Benchmark for C2H7N5O4 (P21/c)

Volume: calculated: r2SCAN+rVV10 8.56 Å³/atom | measured: 9.01 Å³/atom (100 K, diffraction)